DFT results

Q: What does GW (G0W0@PBE) give for HfCs$_{2}$Cl$_{4}$Br$_{2}$ in I4/mmm?
A: The calculated band gap E$_{g}$ is 6.3 eV.

Task: estimate the PET-OMat-S (machine-learned potential) result for Mn$_{3}$HgSe$_{3}$Te in P3m1 (remark: not the ground state).
Answer: average volume per atom 28 Å³/atom

Q: What does DFT-r2SCAN give for Heusler TiRu2Sn in Fm-3m?
A: The average volume per atom is 15 Å³/atom.

Task: estimate the DFT-r2SCAN result for BeZnGe2N4 in I-4 (at 3 GPa).
Answer: total (electronic + ionic) dielectric constant 10

Q: What does MACE-MPA-0 (machine-learned potential) give for the Hf-Ag compound HfAg$_{5}$ in P4/mmm (+1% biaxial strain in the (001) plane)?
A: The average volume per atom is 19 Å³/atom.

Task: estimate the DFT-PBEsol result for GaScAg$_{2}$SSe$_{3}$ in P1.
Answer: bulk modulus 56 GPa

Task: estimate the G0W0+BSE result for hydrogen (H) in Pa$\bar{3}$ (at 4 GPa).
Answer: binding energy of the lowest zero-momentum exciton 2.217 eV, optical gap (lowest bright exciton) 12.40 eV and refractive index at 589 nm including excitonic effects 1.448
Experimentally, H2 (P63/mmc) at ambient pressure has a refractive index of 1.13 (at 514 nm, 4.4 K).

Q: What does optPBE-vdW give for the Sr-La-Ag-Pb compound SrLaAg$_{2}$Pb$_{2}$ in P$\bar{3}$m1?
A: The average volume per atom is 29 Å³/atom.

Q: What does PBEsol+U give for the Mg-Cd-Nd compound Mg$_{2}$CdNd in Fm$\bar{3}$m (remark: doubtful: the run may have ended in a false, metastable or unconverged electronic or spin state)?
A: The magnetic moment is 1.0 μ_B/atom.

Q: What does LAK give for the Ni-Ag-In compound NiAgIn$_{4}$ in P4/mmm?
A: The electronic density of states near the Fermi level (within about 0.2 eV) is 0.393 states/eV per atom.

Q: What does DFT-PBEsol give for the sodium lithium indium phosphide NaLi$_{2}$InP$_{2}$ in P$\bar{3}$m1?
A: The directional harmonic mean hole mass ⟨1/m$_{h}$*⟩⁻¹ is 0.731 m₀.

Task: estimate the PET-OMAD-S (machine-learned potential) result for Sc6AlN7 in Immm (+0.8% biaxial strain in the (001) plane).
Answer: lowest zone-center optical phonon frequency (negative if imaginary) -62.93 cm⁻¹

Task: estimate the DFT-r2SCAN result for the Au-Ag-Zn-Cd compound Au$_{4}$Ag$_{2}$ZnCd in I4/mmm.
Answer: formation energy from the elements -0.1 eV atom⁻¹

Task: estimate the DFT-PBEsol result for Y$_{4}$AsP$_{2}$Te in Cmmm.
Answer: bulk modulus 84 GPa

Q: What does DFT-HSE06 give for the Mg-Pt-Ag compound Mg$_{2}$PtAg in Cmmm?
A: The bulk modulus is 95 GPa.

Task: estimate the DFT-PBEsol result for the indium aluminum arsenide In$_{5}$AlAs$_{6}$ in P3m1 (-0.75% uniaxial strain along [1-100]) (remark: without LO-TO splitting).
Answer: highest optical phonon frequency at Γ 344 cm⁻¹

Task: estimate the PET-OMat-S (machine-learned potential) result for the Ba-Zn-Cd compound Ba$_{4}$ZnCd in Cmmm.
Answer: formation energy from the elements -0.2 eV atom⁻¹

Task: estimate the TPSS result for the titanium aluminum carbide Ti$_{3}$AlC in Pm$\bar{3}$m.
Answer: electronic density of states near the Fermi level (within about 0.2 eV) 0.582 states/eV per atom

Q: What does BEEF-vdW give for TiZrS$_{3}$Se in Cm?
A: The average volume per atom is 24 Å³/atom.

Task: estimate the DFT-HSE06 result for Al$_{4}$N$_{3}$P in P3m1.
Answer: lowest zone-center optical phonon frequency (negative if imaginary) 107.8 cm⁻¹

Task: estimate the DFT-r2SCAN result for LuScB2O6 in R-3.
Answer: average volume per atom 11 Å³/atom

Q: What does MACE-MPA-0 (machine-learned potential) give for Pb$_{7}$Se$_{6}$Te in R3m?
A: The average volume per atom is 40 Å³/atom.

Q: What does DFT-r2SCAN give for WTaGeSi3 in Cm?
A: The bulk resistivity at room temperature is 14 uOhm cm.

Task: estimate the DFT-PBEsol result for the zirconium palladium oxide ZrPd$_{2}$O$_{6}$ in P$\bar{3}$1m.
Answer: C$_{13}$ 174.9 GPa, C$_{33}$ 228.1 GPa, C$_{44}$ 127.8 GPa, ν (Hill average) 0.319, longitudinal acoustic velocity (polycrystalline average) 7.082 km s⁻¹ and transverse wave speed c$_{T}$ in a polycrystalline solid 3.653 km s⁻¹